LDA predicts that the (100) surface of NbWO4 (space group Cmmm) (14.0 Å film) has a workfunction of 5.08 eV.
PBEsol gives a neutral silicon monovacancy (site 1 of 2) in ordered Ge$_{0.25}$Si$_{0.75}$O$_2$ (space group C2/m) (simulation box of 36 atoms) (remark: doubtful: the moment doesn't fit the electron count, so bands are partly filled on this k-mesh) a total spin moment m$_s$ of the cell of 3.241 μB and a highest spin magnetic moment among all atomic sites of 0.374 μB.
PBEsol gives B1 cadmium(II) oxide an electronic density of states near the Fermi level (within about 0.4 eV) of 0.298 states/eV per atom.
rev-vdW-DF2 predicts that Ca3Au3PSb2 (space group P-6) has an electronic density of states near the Fermi level (within about 0.4 eV) of 0.153 states/eV per atom.
r2SCAN predicts that Sn substituting for In (next to 4 P) in In2Ga2P3Bi (space group Cm) (12.5% Sn) has an electronic density of states near the Fermi level (within about 0.4 eV) of 0.140 states/eV per atom.
PBEsol predicts that the (110) surface plane of AlTa (space group P4/mmm) (11.9 Å thick layer) has an electronic density of states near the Fermi level (within about 0.2 eV) of 0.554 states/eV per atom.
r2SCAN gives CaGe$_2$O$_5$ (space group P-1) an a of 5.431 Å, a unit-cell parameter b of 5.550 Å, a cell length c of 6.891 Å, a mass density of 4.823 g cm⁻³, a mean distance to the closest neighbouring atom of 1.841 Å and a Ca–neighbour distance averaged over the 8 closest atoms of 2.486 Å. Experiment gives it c = 6.862 Å (powder X-ray diffraction, on the paper's own axes). Experiment gives CaGe2O5 (phase not stated) a density of 4.86 g/cm³.
r2SCAN gives the (110) surface of orthorhombic tridymite (SiO2) (space group C2221) (4.3 Å film) an EA of 2.52 eV. Experiment gives SiO2 (amorphous) an electron affinity of 0.9 eV (300 K, approximate).
PBE predicts that magnesium replacing aluminum in YAlO$_3$ (yttrium orthoaluminate) (space group R32) (substituted fraction x = 1/8) has a total spin moment m$_s$ of the cell of 0.996 μB and a highest spin magnetic moment among all atomic sites of 0.081 μB.
HSE06 predicts that ordered PbZr$_{0.5}$Ti$_{0.5}$O$_3$ (space group P4mm) has a calculated widest band gap in the vicinity of the Fermi level of 3.498 eV and a calculated highest occupied to lowest unoccupied eigenvalue gap of 3.498 eV.
PET-OMat-S+D3(BJ) (machine-learned potential) predicts that Si$_2$CN$_4$ (space group Aea2) has an E$_{form}$ of -0.79 eV atom⁻¹.
PBE+D3(BJ) gives nitrogen replacing sulfur (site 4 of 4) in Mo$_3$NbS$_8$ (space group Imm2) (12.5% N doping) an a of 3.168 Å, a unit-cell parameter b of 23.87 Å, a cell length c of 5.493 Å, a mean dopant-site bond length (CN = 3) of 1.999 Å and a relative change in volume per atom of -1.411 %.
PET-OMat-S (machine-learned potential) predicts that HgMnRb$_2$F$_6$ (space group Fm-3m) has an average volume per atom of 17.8 Å³ per atom.
PBEsol gives AlB$_3$P$_4$ (space group P-43m) a mass density of 2.780 g cm⁻³, a mean distance to the closest neighbouring atom of 2.050 Å, an a of 4.784 Å and a B–neighbour distance averaged over the 4 closest atoms of 2.025 Å.
PBE+D3 predicts that a 2D slab of AlInS$_3$ (space group Cm) (3-layer) (remark: doubtful) has an EA of 5.45 eV.
AM05 predicts that Ni$_3$Pt$_2$Co$_3$ (space group P-4m2) ((001) biaxial strain, ε$_∥$ = +0.8%) has an electronic density of states near the Fermi level (within about 0.4 eV) of 1.175 states/eV per atom, a spin polarization near the Fermi level of -56.65 % and a highest spin magnetic moment among all atomic sites of 1.826 μB.
HSE06 predicts that the (11-20) surface plane of Ga$_3$P$_2$Sb (space group P3m1) (6.0 Å thick layer) has a calculated smallest direct gap of 0.841 eV. Experimentally, Ga3P2Sb (alloy, F-43m) has a band gap of 1.7 eV (film, spectroscopic ellipsometry).
PET-OMat-S (machine-learned potential) predicts that a neutral Ge vacancy (next to 4 Hf, 2 Si and 2 Ti) in HfTiSi3Ge (space group Cm) (24-atom cell, from the pure elements) has an E$_{form}$ of 0.91 eV.
r2SCAN gives neutral antisite aluminum on the magnesium sublattice (next to 4 Al, 2 In and 6 Mg) in ordered MgAl$_{0.5}$In$_{0.5}$ (space group P2/m) (32-atom supercell, referenced to the pure elements) an E$_{form}$ of 0.29 eV.
optB88-vdW gives a sheet of In2SeS (space group P63mc) (2 layers) (remark: doubtful) an EA of 5.20 eV.
r²SCAN+rVV10 predicts that a neutral boron monovacancy (site 3 of 12) in GaB$_6$As (space group C2) (32-atom supercell, referenced to the pure elements) (remark: doubtful: it includes the strain energy of another functional's geometry) has an E$_{form}$ of 2.32 eV.
r²SCAN+rVV10 gives neutral antisite silicon on the iridium sublattice in ThCr2Si2-type Ir$_2$YSi$_2$ (25-atom supercell, referenced to the pure elements) an E$_{form}$ of 2.74 eV.
MACE-MPA-0 (machine-learned potential) predicts that Sn substituting for Sb in Ge2SbGaTe4Se (space group P3m1) (1 in 4) (remark: doubtful: it includes the strain energy of another functional's geometry) has a substitutional energy of -0.24 eV.
PET-OMAD-S (machine-learned potential) predicts that Pb$_3$S$_2$Se (space group I4/mmm) has an average volume per atom of 26.6 Å³ per atom.
r2SCAN gives Cs$_3$P$_2$Cl$_9$ (space group P-3m1) an average volume per atom of 30.1 Å³ per atom.
r²SCAN+SOC gives the (11-20) surface plane of Sn$_2$PdAu (space group P-3m1) (6.3 Å thick layer) (remark: doubtful: it includes the strain energy of another functional's geometry) an E$_{surf}$ of 0.86 J m-2.
r2SCAN gives mercury replacing aluminum (site 1 of 2) in rhombohedral aluminium carbide (space group R-3m) (substituted fraction x = 1/16) a calculated widest band gap in the vicinity of the Fermi level of 0.817 eV and a calculated highest occupied to lowest unoccupied eigenvalue gap of 0.000 eV. Experimentally, undoped Al4C3 (R-3m) has a band gap of 2.3 eV (single crystal, optical absorption).
HSE06 gives the (010) surface of MgSiP2 (space group Pna21) (4.0 Å film) an ionization potential (IP) of 6.41 eV.
PBE predicts that the (11-20) surface of In4GaAs4Sb (space group R3m) (4.3 Å film) (remark: doubtful: it includes the strain energy of another functional's geometry) has an E$_{surf}$ of 0.35 J m-2.
PBE+D3(BJ) predicts that a 2D slab of GaIn$_5$Se$_6$ (space group Cm) (2-layer) has an energy of cleavage of 0.31 J m-2.
PBE predicts that the (100) surface plane of TiHfN (space group Pmn2$_1$) (7.9 Å thick layer) has a mean distance to the closest neighbouring atom of 2.064 Å, a height difference between the highest and lowest nuclei in the film of 6.233 Å and a shortest interatomic distance of 1.937 Å.
PBE0@PBE predicts that nitrogen replacing oxygen in TlRbO (space group P4/nmm) (substituted fraction x = 1/8) (remark: doubtful) has a total spin moment m$_s$ of the cell of 1 μB.